Simulation summary

MoSi3C4 (P3m1), (11-20) surface, 7.8 Å film by GGA-PBE => workfunction 4.79 eV
(1 0 0) Fe4Co surface (C2/m), d_slab = 10.4 Å by r2SCAN meta-GGA (remark: doubtful) => workfunction 4.56 eV
SnSiO4, (010) film, thickness ≈ 10 Å, indexed as {110} in the underlying tetragonal cell, S substituted for the outermost O by GGA-PBE => workfunction 5.50 eV
(0 0 1) TiAu2 surface (I4/mmm), d_slab = 16.9 Å by GGA-PBE (remark: doubtful) => workfunction 4.85 eV
(0 1 0) orthorhombic ZrRuP surface, d_slab = 7.7 Å by r2SCAN meta-GGA => workfunction 4.06 eV
(10-10) hexagonal close-packed Lu surface, d_slab = 18.2 Å by GGA-PBE => workfunction 3.47 eV; vs experiment: Lu (P63/mmc): work function 3.3 eV (experimental value quoted from Michaelson's 1977 compilation)
RuNiGe2 (P21), (100) surface, 14.1 Å film by GGA-PBEsol => workfunction 4.47 eV
(0 1 0) RuIr3O8 surface (Cmmm), d_slab = 9.5 Å by GGA-PBEsol => workfunction 5.80 eV
(1 0 0) PdNiGaAs surface (Pmn2_1), d_slab = 7.0 Å by r2SCAN+rVV10 => workfunction 4.83 eV
WGeSi, (100) film, roughly 8 Å in thickness, outermost Ge sites occupied by C by GGA-PBEsol => workfunction 4.80 eV
TaAl3, (100) film, roughly 8 Å in thickness, outermost Al sites occupied by Pd by PBEsol+SOC => workfunction 4.64 eV
(11-20) HfZrN2 surface (P-6m2), d_slab = 6.3 Å by GGA-PBEsol => workfunction 3.88 eV